First-principles data

Measurements on InSe (P63/mmc) find a band gap of 1.28 eV. At the PBE0@PBE level, β-indium(II) selenide shows a calculated band gap of 1.65 eV.

In experiments on bulk CuZn (Pm-3m), the band gap is 0 eV (metallic, no gap). According to PBE+D3, the (110) surface of β-brass (CuZn) (Pm-3m) (12.3 Å film) has a calculated band gap of 0.00 eV.

Measurements on BN (P-6m2) find an optical gap of 6.04 eV (deep-UV cryogenic micro-photoluminescence of the exciton). At the HSE06@PBE level, boron nitride (P-6m2) shows a calculated band gap of 5.65 eV.

In the lab, NiO (Fm-3m) shows a band gap of 3.6 eV (direct). At the revTPSS level, nickelous oxide (Fm-3m) shows a calculated band gap of 0.00 eV.

At the PBE level, Ba2CoNiO5 (P4/mmm) shows a calculated band gap of 0.00 eV.

At the PBEsol level, Ga4AlP5(11-20) (R3m) (3.8 Å film) shows a calculated band gap of 1.83 eV.

At the revTPSS level, GeHfSn2O8 (P-4m2) shows a calculated band gap of 3.10 eV.

At the LDA level, PtNiSi2(110) (P4mm) (9.2 Å film) shows a calculated band gap of 0.00 eV.